Simulation summary

Calculations on Ni$_2$Co$_2$PtAl$_5$ (C2/m) with PET-OMat-S (machine-learned potential) (remark: without LO-TO splitting) yield a highest zone-center phonon frequency of 361 cm-1.
Calculations on C$_{34}$H$_{26}$ (P$\bar{1}$) with rVV10 (remark: without LO-TO splitting) yield a highest zone-center phonon frequency of 3118 cm-1.
Calculations on CuScTe$_2$ (I$\bar{4}$2d) with SevenNet-l3i5 (machine-learned potential) (remark: without LO-TO splitting) yield a highest zone-center phonon frequency of 226 cm-1.
With PET-OMat-S (machine-learned potential), we obtain for Ti5W2 (I4/mmm) (remark: without LO-TO splitting) a highest zone-center phonon frequency of 237 cm-1.
Calculations on Freon 13 (Cmc2$_1$) (at a pressure of 4 GPa) with HSE06+D3 (remark: without LO-TO splitting) yield a highest zone-center phonon frequency of 1212 cm-1.
With rev-vdW-DF2, we obtain for HfNAt (Pmmn) (remark: without LO-TO splitting) a highest zone-center phonon frequency of 650 cm-1.
With PET-OMat-S (machine-learned potential), we obtain for Sr$_4$Rh$_3$P (Pmm2) (remark: without LO-TO splitting) a highest zone-center phonon frequency of 307 cm-1.
Calculations on Ag$_2$HgSnS$_2$Te$_2$ (Aem2) with PET-OMat-S (machine-learned potential) (remark: without LO-TO splitting) yield a highest zone-center phonon frequency of 300 cm-1.
Calculations on Mn$_2$GeSn (P4/mmm) with DFT (PBEsol) (remark: not the ground state; without LO-TO splitting) yield a highest zone-center phonon frequency of 216 cm-1.
Calculations on FePdTi2 (P4/mmm) with MACE-MPA-0 (machine-learned potential) (remark: without LO-TO splitting) yield a highest zone-center phonon frequency of 252 cm-1.
Calculations on Hf$_2$IrAl$_5$ (C2/m) with DFT (PBEsol) (remark: without LO-TO splitting) yield a highest zone-center phonon frequency of 379 cm-1.
With PET-OMat-S (machine-learned potential), we obtain for Mg$_2$Ru$_2$Ga$_3$ (C2/m) (remark: without LO-TO splitting) a highest zone-center phonon frequency of 279 cm-1.
Calculations on Nb$_4$Ga$_3$ (I4/mmm) with PET-OMat-S (machine-learned potential) (remark: without LO-TO splitting) yield a highest zone-center phonon frequency of 219 cm-1.
With DFT (PBEsol), we obtain for V2C (P-3m1) (on the lattice of Ta2C) (remark: without LO-TO splitting) a highest zone-center phonon frequency of 618 cm-1.
Calculations on RuMoS$_4$Cl (P4/nmm) with rVV10 (remark: without LO-TO splitting) yield a highest zone-center phonon frequency of 487 cm-1.
With SevenNet-0 (machine-learned potential), we obtain for Cs$_2$TiCl$_2$Br$_4$ (I4/mmm) (remark: without LO-TO splitting) a highest zone-center phonon frequency of 329 cm-1.
Calculations on Zr2Pt6B (Fm-3m) with DFT (PBEsol) (remark: without LO-TO splitting) yield a highest zone-center phonon frequency of 509 cm-1.
Calculations on O3-lithium chromite (uniaxially strained by +1.6% along [0001], zero transverse strain) with DFT (PBEsol) (remark: not the ground state; without LO-TO splitting) yield a highest zone-center phonon frequency of 559 cm-1. Experimentally, unstrained LiCrO2 (R-3m) has a highest zone-centre phonon of 589 cm⁻¹ (powder, Raman scattering at ambient conditions).
Calculations on carbon dioxide phase III (at a pressure of 4 GPa) with HSE06+D3 (remark: without LO-TO splitting) yield a highest zone-center phonon frequency of 2472 cm-1. In experiments on CO2 (alpha-CO2 (cubic), Pa-3), the highest zone-centre phonon is 2344 cm⁻¹ (film, 65 K, infrared transmission spectroscopy).
With PET-OMAD-S (machine-learned potential), we obtain for Zr$_2$PdCu (P4/mmm) (remark: without LO-TO splitting) a highest zone-center phonon frequency of 210 cm-1.
With r2SCAN+rVV10, we obtain for carbon bisulfide (P4$_2$/mnm) (at a pressure of 0.5 GPa) (remark: without LO-TO splitting) a highest zone-center phonon frequency of 1537 cm-1. As measured, CS2 (Cmce) at ambient pressure has a highest zone-centre phonon of 1530 cm⁻¹ (ATR infrared).
Calculations on C$_2$H$_7$N$_3$O$_2$ (P$\bar{1}$) (at a pressure of 1 GPa) with rVV10 (remark: without LO-TO splitting) yield a highest zone-center phonon frequency of 3174 cm-1.
Calculations on W3Ir (Pm-3n) with SOGGA (remark: without LO-TO splitting) yield a highest zone-center phonon frequency of 271 cm-1.
Calculations on Sc$_4$AuCu$_2$Ga (R$\bar{3}$m) with HSE06 hybrid DFT (remark: without LO-TO splitting) yield a highest zone-center phonon frequency of 232 cm-1.
With PET-OMat-S (machine-learned potential), we obtain for Y$_2$NiZnO$_6$ (C2/m) (remark: without LO-TO splitting) a highest zone-center phonon frequency of 631 cm-1.
With PET-MAD-S 1.6 (machine-learned potential), we obtain for Al$_4$BPAs$_4$ (Imm2) (remark: without LO-TO splitting) a highest zone-center phonon frequency of 593 cm-1.
With DFT (PBEsol), we obtain for BaCu2Ga5 (Immm) (remark: without LO-TO splitting) a highest zone-center phonon frequency of 267 cm-1.
Calculations on SnRaF6 (R-3) with DFT (PBEsol) (remark: without LO-TO splitting) yield a highest zone-center phonon frequency of 552 cm-1.
With DFT (PBEsol), we obtain for scandium sesquioxide (C2/m) (remark: without LO-TO splitting) a highest zone-center phonon frequency of 665 cm-1. In experiments on Sc2O3 (Ia-3), the highest zone-centre phonon is 669 cm⁻¹ (powder, Raman).
With SevenNet-l3i5 (machine-learned potential), we obtain for GdCuO$_2$ (P6$_3$/mmc) (remark: without LO-TO splitting) a highest zone-center phonon frequency of 717 cm-1.
With MACE-MPA-0 (machine-learned potential), we obtain for palladium monosulfide (P6$_3$/mmc) (-2% (0001) biaxial strain) (remark: without LO-TO splitting) a highest zone-center phonon frequency of 200 cm-1. When unstrained PdS (tetragonal PdS, P42/m) is measured, the highest zone-centre phonon is 400.1 cm⁻¹ (ceramic, 10 K, Raman scattering).
Calculations on Mg$_3$Y$_2$O$_6$ (R3m) with MACE-MPA-0 (machine-learned potential) (remark: without LO-TO splitting) yield a highest zone-center phonon frequency of 620 cm-1.